Calculated properties

Task: estimate the PBE+D3(BJ) result for orthorhombic MoNbSe8W2 in Imm2 (at p = 4.5 GPa).
Answer: a 3.268 Å, lattice parameter b 24.28 Å, lattice constant c 5.664 Å, mass per unit volume 8.779 g cm⁻³, average distance from each atom to its closest neighbor 2.524 Å and minimum first-shell distance around Nb 2.545 Å

Q: What does r2SCAN give for B2 AlCo in Pm-3m (at p = 6 GPa) (remark: doubtful)?
A: The average band velocity magnitude at E_F is 3.045 10⁵ m/s.

Task: estimate the vdW-DF result for tetragonal Al2CoIr in P4/mmm.
Answer: electronic density of states near the Fermi level (within about 0.2 eV) 0.298 states/eV per atom, average band velocity magnitude at E_F 4.220 10⁵ m/s, spin polarization near E_F 22.07 % and maximum atom-resolved spin moment 0.304 μB

Task: estimate the r2SCAN result for Pt2Si in P-62m (+3.6% uniaxial strain along [0001]).
Answer: cell volume per atom 14.8 Å^3/atom
Experimentally, unstrained Pt2Si (I4/mmm) has a volume of 15.49 Å³/atom (diffraction).